Simulation summary

Crystal  Space group  System  Method  Remark  Result  measured
ThSe2Cl2  C2/m, no. 12  free-standing 2D crystal, 2 monolayers  MGGAC  -  electron affinity χ 4.24 eV  -
Sc2Zr3C4  C2/m, no. 12  -  DFT-PBEsol  -  cell volume per atom 14.2 Å^3/atom  -
Fr2WBr6  Fm-3m  -  BEEF-vdW  -  formation energy -1.22 eV atom⁻¹  -
Ag2ZnGeTe4  I-4  As substituting for Te, 1 in 16  rMS-RPBEl  doubtful: it includes the strain energy of another functional's geometry  substitution energy 0.88 eV  -
Cr5Al  P4/mmm, no. 123  (110) surface, 4.1 Å slab  DFT-PBEsol  -  magnetic moment 0.00 μB per atom  -
In4Fe3RuGa4  Imm2, no. 44  -  DFT-PBEsol  -  cell volume per atom 16.1 Å^3/atom  -
Fe6CoGe  R-3m, no. 166  Fe-site Al (next to 3 Co, 10 Fe and 1 Ge), 1 of 24 replaced  PBEsol+DMFT  -  largest paramagnetic-state d-shell local moment at long times 2.249 Bohr magnetons; highest instantaneous on-site magnetic moment of the d electrons 2.567 Bohr magnetons  -
Lu3Sc3Ru4Al2  I4/mmm, no. 139  -  PET-OMAD-S (machine-learned potential)  -  cell volume per atom 17.9 Å^3/atom  -
MnPt3Al2  P4/mmm, no. 123  Pt-site Ni (next to 8 Al and 4 Pt), 1 of 12 replaced  PET-OMat-S (machine-learned potential)  -  substitution energy 0.57 eV  -
Mg3TiRh4  R-3m, no. 166  (11-20) surface, 6.5 Å slab  DFT-HSE06  -  calculated band gap 0.00 eV  -
Sr3Ga2As4  C2/c, no. 15  -  rMS-RPBEl  -  calculated maximum bandgap in the neighbourhood of the Fermi energy 0.948 eV; calculated E_gap (HOMO-LUMO) 0.948 eV  -
Pt8Ag  I4/mmm, no. 139  -  vdW-DF3-opt2  -  near-Fermi-level density of states (DOS, window half-width ≈ 0.4 eV) 1.066 states/eV per atom  -
Rh2Pt7  P-31m, no. 162  (10-10) surface, 4.1 Å slab  PET-MAD-S 1.6 (machine-learned potential)  -  specific surface energy 2.26 J m⁻²  -
perovskite NaCoF3  -  -  MACE-MPA-0 (machine-learned potential)  not the ground state  cell volume per atom 12.5 Å^3/atom  volume = 11.83 Å³/atom (293 K, diffraction)
MgCoCrS4  Imma, no. 74  S-site P (next to 2 Co, 1 Cr and 1 Mg), 1 of 16 replaced  DFT-r2SCAN  doubtful  calculated E_gap (HOMO-LUMO) 0.322 eV  -
ordered Sr0.8Ca0.2O  I4/m, no. 87  (001) surface, 10.1 Å slab  WC  doubtful  calculated min. direct gap 3.257 eV  -